Calculated properties

Ir₂Sn₂Zn [C2/m] | SevenNet-l3i5 (machine-learned potential) | volume per atom 18.7 Å3/atom
FeAl [Pm-3m] | OFR2 | volume per atom 11.5 Å3/atom [measured: volume 12.32 Å³/atom (diffraction)]
CdLaMgSc [F4̄3m], -1% uniaxial strain parallel to [100] | LDA | volume per atom 25.0 Å3/atom
AuInMg₂ [Cmmm] | r²SCAN | volume per atom 19.7 Å3/atom
ordered Cd₀.₅Zn₀.₅S [P3m1] | Stillinger-Weber (force field) | volume per atom 22.2 Å3/atom
Al₂GaHf [Fmmm] | HISS | volume per atom 17.0 Å3/atom
RhRuVZn [F4̄3m] | PBEsol | volume per atom 13.1 Å3/atom
AuO₂Sc [P6₃/mmc] | PET-OMat-S (machine-learned potential) | volume per atom 14.2 Å3/atom